{"formula": "tetragonal CIN", "sg": "P4/nmm", "xc": "rVV10", "volume per atom [A^3/atom]": 26}
{"formula": "tetragonal MgCd₂HgS₄", "sg": "I-42m", "case": "+0.8% uniaxial strain along [100]", "xc": "vdW-DF3-opt2", "volume per atom [A^3/atom]": 25}
{"formula": "trigonal ZnHfN₂", "sg": "P3m1", "xc": "B3PW91", "volume per atom [A^3/atom]": 12}
{"formula": "tetragonal Ba₂AgCuTe₂F₂", "sg": "P-4m2", "xc": "SevenNet-l3i5 (machine-learned potential)", "volume per atom [A^3/atom]": 25}
{"formula": "tetragonal YO₂", "sg": "P4₂/mnm", "xc": "DFT-r2SCAN", "volume per atom [A^3/atom]": 16, "expt.": "YO2 (P21/c): volume = 17.16 Å³/atom (diffraction)"}
{"formula": "LaNbO4", "sg": "I41/amd", "xc": "DFT-PBEsol", "volume per atom [A^3/atom]": 16, "expt.": "LaNbO4 (C2/c): volume = 13.85 Å³/atom (diffraction)"}
{"formula": "hexagonal Zr₆ZnSb₂", "sg": "P-62m", "case": "at 3 GPa", "xc": "PET-OMat-S (machine-learned potential)", "volume per atom [A^3/atom]": 21}
{"formula": "hexagonal MgPbSSe", "sg": "P-6m2", "case": "-0.8% biaxial strain in the (0001) plane", "xc": "DFT-PBEsol", "volume per atom [A^3/atom]": 23}
{"formula": "triclinic Nb₃VO₁₀", "sg": "P1", "xc": "DFT-r2SCAN", "volume per atom [A^3/atom]": 12}
{"formula": "orthorhombic Hg₅STe₄", "sg": "Imm2", "case": "+3% biaxial strain in the (010) plane", "xc": "DFT-r2SCAN", "volume per atom [A^3/atom]": 35}
{"formula": "orthorhombic Ag₂GeSSe₂", "sg": "Cmc2₁", "case": "-1.2% biaxial strain in the (001) plane", "xc": "PET-OMAD-S (machine-learned potential)", "volume per atom [A^3/atom]": 23}
{"formula": "PbS", "sg": "I4/mmm", "xc": "DFT (LDA)", "volume per atom [A^3/atom]": 25, "expt.": "PbS (Fm-3m): volume = 26.15 Å³/atom (diffraction)"}
{"formula": "orthorhombic LaPdSi₂", "sg": "Cmcm", "case": "+0.75% biaxial strain in the (001) plane", "xc": "DFT-r2SCAN", "volume per atom [A^3/atom]": 20}
{"formula": "tetragonal Ba₂YAgO₄", "sg": "P4/mmm", "xc": "DFT-HSE06", "volume per atom [A^3/atom]": 20}
{"formula": "TiCu2Al", "sg": "Fm-3m", "xc": "DFT-r2SCAN", "volume per atom [A^3/atom]": 13, "expt.": "volume = 13.66 Å³/atom (diffraction)"}
{"formula": "monoclinic Ga₅Te₆", "sg": "C2/m", "xc": "DFT-HSE06", "volume per atom [A^3/atom]": 26}
{"formula": "tetragonal La₃O₄At", "sg": "P4/mmm", "xc": "DFT-r2SCAN", "volume per atom [A^3/atom]": 21}
{"formula": "cubic LaN₂", "sg": "Fm-3m", "xc": "r2SCAN-L", "volume per atom [A^3/atom]": 17}
{"formula": "YHf4Co5", "sg": "P4/mmm", "xc": "PET-OMat-S (machine-learned potential)", "volume per atom [A^3/atom]": 16}
{"formula": "CsCl-type plutonium monotelluride", "xc": "DFT-r2SCAN", "volume per atom [A^3/atom]": 28, "expt.": "PuTe (Fm-3m): volume = 29.55 Å³/atom (diffraction)"}
{"formula": "hexagonal HfFe₆Ge₆", "sg": "P6/mmm", "case": "-0.8% biaxial strain in the (10-10) plane", "xc": "DFT-PBEsol", "volume per atom [A^3/atom]": 13, "expt.": "unstrained HfFe6Ge6 (P6/mmm): volume = 13.47 Å³/atom (diffraction)"}
{"formula": "WTi8", "sg": "I4/mmm", "xc": "DFT-r2SCAN", "volume per atom [A^3/atom]": 17}
{"formula": "hexagonal TlRbLa₂O₄", "sg": "P-6m2", "xc": "optB88-vdW", "volume per atom [A^3/atom]": 20}
{"formula": "rhombohedral GaCoF₆", "sg": "R-3", "case": "at 5 GPa", "xc": "PET-OMat-S (machine-learned potential)", "volume per atom [A^3/atom]": 11}